Simulation summary

## trigonal K2La2SSe3 (P3m1)
DFT-r2SCAN results
calculated E_g (direct): 2.985 eV

## Ag2ZnGeS4 (I-42m)
vdW-DF-cx results
calculated E_g (direct): 0.467 eV
measured: band gap 2.5 eV (tetragonal)

## tetragonal MgLa2SiO6 (I4/m)
DFT-HSE06 results
calculated E_g (direct): 5.114 eV
directionally averaged hole effective mass (harmonic mean): 1.409 m_0

## monoclinic MgCd2HgS4 (magnesium cadmium mercury sulfide) (Pm), +2.4% uniaxial strain along [001], other dimensions held
DFT (LDA) results
calculated E_g (direct): 0.824 eV

## orthorhombic Ta2O5 (tantala) (Pbam)
DFT-HSE06 results
calculated E_g (direct): 4.558 eV
energy relative to the Cmmm phase: 74.33 meV/atom
measured: Ta2O5 (Amm2): band gap 4.0 eV (powder, diffuse reflectance)

## tetragonal RbNbO3 (rubidium niobate) (P4mm), on the lattice of KNbO3
DFT-HSE06 results
calculated E_g (direct): 3.709 eV

## orthorhombic CaZnHf2O6 (calcium zinc hafnium oxide) (Imm2)
DD-PBE0 results
calculated E_g (direct): 5.561 eV

## Ga3AlBP5 (R3m), -0.75% uniaxial strain along [11-20]
r²SCANh results
calculated E_g (direct): 1.559 eV
E(ε) − E(0): 0.504 meV/atom
applied uniaxial stress (σ > 0 for tension): -1.165 GPa

## monoclinic Li4AgAu3Se4 (lithium silver gold selenide) (C2/m), on the lattice of Li4AgAu3S4
DFT-HSE06 results
calculated E_g (direct): 1.922 eV

## hexagonal MgS (magnesium sulphide) (P63mc), started as P63mc
TASK results
calculated E_g (direct): 5.970 eV

## orthorhombic Pb3CdSSe3 (Imm2), +1% biaxial strain in the (001) plane, other dimensions held
DFT-HSE06 results
calculated E_g (direct): 1.617 eV

## rhombohedral MgCdZn5Se7 (magnesium cadmium zinc selenide) (R3m)
r²SCAN+D3(BJ) results
calculated E_g (direct): 1.690 eV